Q: What does rMS-RPBEl give for chalcopyrite-type zinc silicon phosphide?
A: The mean atomic volume is 19.2 Å³ per atom.

Q: What does r2SCAN give for MgZn4Se5 (R3m)?
A: The mean atomic volume is 23.4 Å³ per atom.

Q: What does PBEsol give for ordered Sc0.25In0.25Al0.5N (P2/m, monoclinic) (-1% biaxial strain in the (001) plane)?
A: The mean atomic volume is 9.9 Å³ per atom.

Task: estimate the HSE12+SOC result for LuTaS4 (C2/c, monoclinic) (+0.5% uniaxial strain along [001]).
Answer: mean atomic volume 21.0 Å³ per atom

Task: estimate the PBEsol result for Ta (Pm-3n).
Answer: mean atomic volume 18.1 Å³ per atom
Experiment gives Ta (P-421m) a volume of 18.41 Å³/atom (diffraction).

Q: What does MACE-MPA-0 (machine-learned potential) give for ordered Mg0.75Hg0.25S (P-43m, cubic) (+2% biaxial strain in the (110) plane)?
A: The mean atomic volume is 24.7 Å³ per atom.

Q: What does r2SCAN give for CaScCu2Si2 (P-3m1, trigonal)?
A: The mean atomic volume is 17.6 Å³ per atom.

Q: What does r2SCAN give for ordered Hg0.5Mg0.5Se (Pmc21, orthorhombic) (+2.4% biaxial strain in the (001) plane)?
A: The mean atomic volume is 28.6 Å³ per atom.